- CdO (Fm-3m): B3LYP (remark: of the electrons alone, at long wavelengths) refr. index 2.32, n_max − n_min 0.000; vs lab value: refractive index 2.55 (at 589 nm)
- dicalcium cuprate (Ca2CuO3) (No. 71): r²SCAN0 Debye temp. 600 K; vs lab value: Debye temperature 521 K (single crystal, calorimetric, heat capacity)
- Zn2PN3 (No. 36): OFR2 V/N 10.4 A^3/atom
- potassium zinc cyanide (K2Zn(CN)4) (No. 227): HSEsol theoretical VBM–CBM gap 7.81 eV
- chalcopyrite-type zinc tin antimonide: r²SCAN, corrected for spin-orbit coupling formation enthalpy -0.11 eV/atom
- α-beryllium hydride: DFT-LDA G_iso 30.7 GPa, isotropic modulus of elasticity E 70.0 GPa, polycrystalline Poisson's ratio ν 0.139, c11 65.1 GPa, c12 5.4 GPa, c13 5.0 GPa
- cubic zinc telluride: rVV10 length of lattice vector a 6.205 Å; vs lab value: a = 6.101 Å (powder, X-ray diffraction)
- FeGeO6H6 (No. 1): HSEsol theoretical VBM–CBM gap 3.31 eV
- hexagonal perovskite Ta4Ba5O15: BEEF-vdW V/N 14.9 A^3/atom; vs lab value: volume 14.23 Å³/atom (diffraction)
- C14 Al2Hf (No. 194): vdW-DF3-opt2 V/N 17.1 A^3/atom
- cubic magnesium germanide: r2SCAN meta-GGA (remark: of the electrons alone, at long wavelengths) refr. index 3.61, n_max − n_min 0.000; vs lab value: refractive index 3.73
- Mn5Si3-type Zr5Si3 (No. 193): PBE0 V/N 19.1 A^3/atom; vs lab value: volume 18.71 Å³/atom (diffraction)
- CsSbS2 (No. 14): B3LYP (remark: it relaxed far from the starting structure) length of lattice vector a 9.112 Å, length of lattice vector b 10.105 Å, lattice parameter c 7.195 Å, interaxial angle β 90.50 degrees; vs lab value: a = 7.715, c = 7.059 Å (structure determination, on the paper's own axes)
- celestine (strontium sulfate), using the r²SCAN-relaxed structure: diffusion Monte Carlo cohesive energy E_coh 5.01 eV/atom
- CrOCl (Pmmn): optB88-vdW (remark: in its own antiferromagnetic order) magnetization M 0.00 μ_B/atom
- Bi7O5F11 (C2): vdW-DF2 V/N 16.2 A^3/atom; vs lab value: volume 14.85 Å³/atom (293 K, diffraction)
- hematite (iron(III) oxide): RPBE G_iso 62.7 GPa, isotropic modulus of elasticity E 166 GPa, polycrystalline Poisson's ratio ν 0.326, c11 269 GPa, c12 131 GPa, c13 99.8 GPa; vs lab value: shear modulus 92.8 GPa (hematite, isotropic mean value for mineral), Young's modulus 200 GPa (hematite, approximate), Poisson's ratio 0.318 (hematite, sample density 5.007 g/cm3, from sound velocities), C11 355.9 GPa (single crystal, 298 K, ultrasonic)
- rock-salt europium selenide: r²SCANh local spin moment on Eu 6.90 μB; vs lab value: ordered moment 6.96 μB (NaCl type, for Eu, extrapolated to 0 K)
- α-gallium telluride: r²SCAN+D4 formation enthalpy -0.42 eV/atom; vs lab value: formation enthalpy -78 kJ/mol (298 K, calorimetry)
- rock-salt thulium monotelluride, 4f states included as valence states: PBE0 theoretical minimum direct band gap 1.48 eV; vs lab value: band gap 0.35 eV
- AuSrSi3 (No. 107): HSEsol V/N 18.9 A^3/atom
- CdEuGeS4 (No. 40): DFT (PBEsol) local spin moment on Eu 6.73 μB
- perovskite gadolinium manganite: r2SCAN meta-GGA formation enthalpy -2.98 eV/atom
- InHg7S6Cl5 (No. 2): HSE06 hybrid DFT formation enthalpy -0.56 eV/atom